Computed values

When SbFeO3 in R3c is calculated with r²SCAN, the magnetization M is 0.00 μB/atom. We ran DFT-LDA on Ag1 W1 in Pm-3m and found that its N(E) within ~0.2 eV of E_F is 1.208 states/eV per atom and its avg. Fermi velocity v_F is 3.990 10⁵ m/s. When NaCl-type lithium iodide is calculated with GW (G0W0 from PBE), the computed smallest valence-to-conduction band gap at the same k-point is 6.141 eV. Experimentally, LiI (Fm-3m) has a band gap of 6.0 eV. We ran HSE06@PBE on wurtzite gallium nitride in P6_3mc (+1% biaxial strain in the (0001) plane) and found that its computed energy band gap is 3.09 eV. Measurements on unstrained GaN (wurtzite, P63mc) find a band gap of 3.4 eV (optical). We ran GGA-PBEsol on ordered Sn0.6Si0.4 in Cm (-2% biaxial strain in the (001) plane) and found that its E(ε) − E(0) is 7.948 meV per atom and its mean biaxial stress (tension positive) is -2.252 GPa. We ran GGA-PBEsol on YSc4AlN6 in P4mm and found that its average volume per atom is 11.4 Å3/atom. When Mn2FeNi3 in Pmmm is calculated with vdW-DF-cx, the N(E) within ~0.2 eV of E_F is 1.246 states/eV per atom, the spin polarisation near the Fermi level is 30.28 % and the highest spin magnetic moment among all atomic sites is 2.370 μB. When C3 Ge1 Si4 in P-43m (-3% biaxial strain in the (110) plane, other dimensions held) is calculated with GGA-PBE, the N(E) within ~0.2 eV of E_F is 0.128 states/eV per atom and the mean biaxial stress (tension positive) is -13.04 GPa. We ran rSCAN on cubic lead hafnate (started as Pm-3m) and found that its average volume per atom is 13.9 Å3/atom. As measured, PbHfO3 (Pbam) has a volume of 14.12 Å³/atom (diffraction). We ran GGA-PBE on Al1 Fe1 Tm1 in Amm2 and found that its unit cell dimension a is 8.618 Å, its cell length b is 5.344 Å and its c lattice constant is 9.129 Å. We ran DFT-LDA on ordered Mg0.75Zn0.25O in Pm-3m and found that its average volume per atom is 9.1 Å3/atom. When Ti3MoCN in Imm2 (+1.5% uniaxial strain along [010]) is calculated with CHGNet 0.3.0 (machine-learned potential), the average volume per atom is 12.8 Å3/atom. We ran GGA-PBE on NiCu4Al7 in Pmmm and found that its N(E) within ~0.4 eV of E_F is 0.321 states/eV per atom. When Br1 F1 Pb1 in P4/nmm (on the lattice of PbFCl) is calculated with HSE06@PBE, the computed energy band gap is 3.38 eV. When BaZn2PAs in P3m1 is calculated with HSE06@PBE, the computed smallest valence-to-conduction band gap at the same k-point is 1.243 eV. We ran GGA-PBEsol on C7 Hf2 Nb2 Ta3 in I4mm (-2% biaxial strain in the (001) plane) and found that its average volume per atom is 10.9 Å3/atom. We ran rev-vdW-DF2 on Co1 Ni1 Si4 in R-3m (+1.5% uniaxial strain along [0001]) and found that its average volume per atom is 13.0 Å3/atom. We ran Stillinger-Weber (force field) on wurtzite mercury selenide and found that its elastic constant C44 is 17.02 GPa, its polycrystalline Poisson's ratio ν (Hill average) is 0.337, its polycrystalline longitudinal elastic wave velocity v_l is 3.050 km/s, its S-wave velocity of the polycrystalline material is 1.511 km/s and its θ_D from elastic constants is 166.0 K. In experiments on HgSe (F-43m), the Poisson's ratio is 0.361 (isotropic average of measured elastic constants). In experiments on HgSe (zincblende, F-43m), the Debye temperature is 151 K (from elastic constants, low-temperature limit). We ran GGA-PBE on Al1 As3 Ga2 in P3m1 (+2% uniaxial strain along [11-20], other dimensions held) and found that its computed energy band gap is 0.51 eV. We ran GGA-PBE on Bi3V3N8 in Pm and found that its unit cell dimension a is 8.031 Å, its cell length b is 3.326 Å, its c lattice constant is 9.223 Å, its crystallographic density D_x is 6.051 g/cm3, its average nearest-neighbor distance ⟨d_NN⟩ is 1.920 Å and its cell angle beta (conventional cell) is 96.65 degrees. We ran DFT-LDA on Co2 Cu4 Pt1 Ru1 in P4mm (remark: doubtful: it includes the strain energy of another functional's geometry) and found that its heat of formation is 0.12 eV per atom. When Ca2CdSnF8 in P4mm is calculated with r2SCAN+rVV10, the computed smallest valence-to-conduction band gap at the same k-point is 3.506 eV. When Hf1 La1 N1 O2 in Pmma (at 9 GPa) is calculated with revTPSS, the directionally averaged hole effective mass (harmonic mean) is 0.559 m0. We ran GGA-PBE on Hf2NbCN2 in I4mm and found that its N(E) within ~0.2 eV of E_F is 0.292 states/eV per atom. When Ba1 Mg1 N1 Na2 O8 P1 in P3 (+1.2% uniaxial strain along [11-20]) is calculated with GGA-PBE, the E(ε) − E(0) is 0.498 meV per atom and the uniaxial stress (tension positive) is 1.264 GPa. When ordered Sc0.8In0.2N in I4/m (-0.8% biaxial strain in the (100) plane) is calculated with PET-OMat-S+D3(BJ) (machine-learned potential), the E(ε) − E(0) is 2.009 meV per atom and the mean biaxial stress (tension positive) is -3.537 GPa. We ran HSE06@PBE on Cd2 Mg1 Se4 Zn1 in Amm2 (-3.6% uniaxial strain along [100], other dimensions held) and found that its computed energy band gap is 1.96 eV. When ordered Cd0.5Zn0.5S in P-4m2 (+2.25% biaxial strain in the (001) plane) is calculated with GGA-PBEsol, the average volume per atom is 22.2 Å3/atom. When α-silicon nitride (-2.4% biaxial strain in the (0001) plane) is calculated with GFN1-xTB (tight binding), the E(ε) − E(0) is 14.58 meV per atom and the mean biaxial stress (tension positive) is -8.585 GPa. When magnesium sulfide in P6_3mc is calculated with r²SCAN, the average volume per atom is 22.7 Å3/atom. When MgS (Fm-3m) is measured, the volume is 17.61 Å³/atom (diffraction). When TaNbP2 in P-6 is calculated with GGA-PBEsol, the crystallographic density D_x is 7.907 g/cm3, the average nearest-neighbor distance ⟨d_NN⟩ is 2.426 Å, the unit cell dimension a is 6.125 Å, the c lattice constant is 6.512 Å and the ⟨d_NN⟩ (P site, 5-fold coordination) is 2.477 Å. When As1 Be2 Bi1 K2 in P-6m2 is calculated with GGA-PBE, the average volume per atom is 26.7 Å3/atom.